Simulation summary

crystal; space group; case; theory; result; experiment
C3H3BrN2O3; P2_1/m, no. 11; P = 4 GPa; HSE06+D3; "lattice constant a 6.282 Å; b lattice parameter 5.804 Å; unit cell dimension c 6.835 Å; density 2.700 g/cm^3; average nearest-neighbor distance ⟨d_NN⟩ 1.266 Å; shortest Br nearest-neighbour distance 1.822 Å"; -
Co1 Fe3 Ni2 Pt2; Pmmm, no. 47; ε_[100] = +1.5%, uniaxial; GGA-PBEsol; "lattice constant a 3.709 Å; b lattice parameter 3.654 Å; unit cell dimension c 7.127 Å; density 12.62 g/cm^3; average nearest-neighbor distance ⟨d_NN⟩ 2.545 Å; shortest Fe nearest-neighbour distance 2.532 Å"; -
Au1 Cu3 In1 Pd1; P3m1, no. 156; -; r2SCAN meta-GGA; "lattice constant a 4.343 Å; unit cell dimension c 5.340 Å; density 11.59 g/cm^3; average nearest-neighbor distance ⟨d_NN⟩ 2.620 Å"; -
As2 Li4 Sr1; R-3m, no. 166; -; r2SCAN meta-GGA; "lattice constant a 4.394 Å; unit cell dimension c 24.05 Å; density 3.286 g/cm^3; average nearest-neighbor distance ⟨d_NN⟩ 2.674 Å"; -
C20H16; P-1, no. 2; P = 1.5 GPa; HSE06+D3; "lattice constant a 7.362 Å; b lattice parameter 7.484 Å; unit cell dimension c 11.94 Å; density 1.416 g/cm^3; average nearest-neighbor distance ⟨d_NN⟩ 1.141 Å; shortest C nearest-neighbour distance 1.063 Å"; C20H16 (P-1): a = 7.632, b = 7.818, c = 12.445 Å (single crystal, 143 K, single-crystal X-ray diffraction, on the paper's own axes)
In2 Ni1 Pd1; Pmm2, no. 25; under biaxial strain of +1% in the (001) plane; r2SCAN meta-GGA; "lattice constant a 3.246 Å; b lattice parameter 4.563 Å; unit cell dimension c 13.35 Å; density 9.942 g/cm^3; average nearest-neighbor distance ⟨d_NN⟩ 2.726 Å; shortest Ni nearest-neighbour distance 2.661 Å"; -
In2 O1 Y6; Fm-3m, no. 225; -; r2SCAN meta-GGA; "lattice constant a 9.688 Å; density 5.691 g/cm^3; average nearest-neighbor distance ⟨d_NN⟩ 2.618 Å"; -
Au4 Bi4 Sr1; I4/m, no. 87; -; r2SCAN meta-GGA; "lattice constant a 9.898 Å; unit cell dimension c 5.067 Å; density 11.45 g/cm^3; average nearest-neighbor distance ⟨d_NN⟩ 2.873 Å"; -
In6Al2P3As5; R3m; -; r2SCAN meta-GGA; "lattice constant a 4.185 Å; unit cell dimension c 82.24 Å; density 4.834 g/cm^3; average nearest-neighbor distance ⟨d_NN⟩ 2.530 Å"; -
BaIrPtO6; P312; +0.5% biaxial strain in the (0001) plane; HSE06 hybrid DFT; "lattice constant a 5.286 Å; unit cell dimension c 5.702 Å; density 7.469 g/cm^3; average nearest-neighbor distance ⟨d_NN⟩ 2.028 Å; shortest Pt nearest-neighbour distance 2.001 Å; longest Pt–neighbour distance in the first coordination sphere 2.001 Å"; -
Ga2Al6N4Sb3As; Cm; +3% uniaxial strain along [010]; r2SCAN meta-GGA; "lattice constant a 12.87 Å; b lattice parameter 8.469 Å; unit cell dimension c 6.247 Å; density 4.444 g/cm^3; average nearest-neighbor distance ⟨d_NN⟩ 2.156 Å; shortest Sb nearest-neighbour distance 2.698 Å"; -
AgGaTe2; I-42d; +1.5% biaxial strain in the (001) plane; HSE06 hybrid DFT; "lattice constant a 6.470 Å; unit cell dimension c 11.91 Å; density 5.764 g/cm^3; average nearest-neighbor distance ⟨d_NN⟩ 2.690 Å; shortest Te nearest-neighbour distance 2.647 Å; longest Te–neighbour distance in the first coordination sphere 2.817 Å"; unstrained AgGaTe2 (chalcopyrite, I-42d): a = 6.301, c = 11.96 Å (298 K), density 6.05 g/cm³ (X-ray)